First-principles data

| Formula | Space group | Case | measured | Functional | Remark | Result |
|---|---|---|---|---|---|---|
| Zn$_{2}$TaN$_{3}$ | Cmc2$_{1}$, orthorhombic | - | - | r2SCAN | - | largest Pockels coefficient 3.39 pm/V; largest n3r 54.2 pm/V; largest n3r over the permittivity along the field 4.29 pm/V |
| CaGeF$_{6}$ | R$\bar{3}$, rhombohedral | holes | - | r2SCAN with spin–orbit coupling | The holes are so heavy that they may hop rather than move in bands, which the calculation assumes | Seebeck coefficient at 600 K (doping 1e+18 per cm³) 968 μV/K; Seebeck coefficient at 600 K (doping 1e+19 per cm³) 770 μV/K; Seebeck coefficient at 600 K (doping 1e+20 per cm³) 572 μV/K; Seebeck coefficient at 600 K (doping 1e+21 per cm³) 373 μV/K |
| HgCdTe$_{2}$ | R3m, rhombohedral | - | - | HSE06 with spin–orbit coupling | - | undoped conductivity over relaxation time (a, 300 K) 0.0022 ×10¹⁸ per Ω m s; undoped conductivity over relaxation time (a, 600 K) 0.12 ×10¹⁸ per Ω m s; undoped conductivity over relaxation time (a, 900 K) 0.56 ×10¹⁸ per Ω m s; undoped conductivity over relaxation time (c, 300 K) 0.0018 ×10¹⁸ per Ω m s; undoped conductivity over relaxation time (c, 600 K) 0.10 ×10¹⁸ per Ω m s; undoped conductivity over relaxation time (c, 900 K) 0.46 ×10¹⁸ per Ω m s |
| Sr$_{2}$Ca$_{2}$BiSbO | I4mm, tetragonal | holes | - | HSE06 with spin–orbit coupling | - | Seebeck coefficient at 300 K (doping 1e+18 per cm³) 383 μV/K; Seebeck coefficient at 300 K (doping 1e+19 per cm³) 199 μV/K; Seebeck coefficient at 300 K (doping 1e+20 per cm³) 68 μV/K |
| SrCu2(BO3)2 | I4/mcm | - | volume 12.25 Å³/atom (diffraction) | r2SCAN | - | volume 12.3 Å³/atom |
| WSb$_{2}$O$_{6}$ | P$\bar{1}$, triclinic | negative charge carriers (e⁻) | - | r2SCAN with spin–orbit coupling | - | Seebeck coefficient at 900 K (doping 1e+18 per cm³) -625 μV/K; Seebeck coefficient at 900 K (doping 1e+19 per cm³) -426 μV/K; Seebeck coefficient at 900 K (doping 1e+20 per cm³) -229 μV/K; Seebeck coefficient at 900 K (doping 1e+21 per cm³) -48 μV/K |
| Sr$_{3}$YRhO$_{6}$ | R$\bar{3}$c, rhombohedral | at 600 K | - | r2SCAN | - | median free path (heat carriers) 9.9 nm; median speed (heat carriers) 3.1 km/s; median lifetime (heat carriers) 3.1 ps |
| ScWN$_{3}$ | R3c, rhombohedral | - | - | r2SCAN | - | electronic permittivity 11.3; ionic permittivity 56.1; refractive index 3.36; birefringence 0.515; reflectance below the gap 0.293; electronic polarisability 10.7 Å³ per formula unit |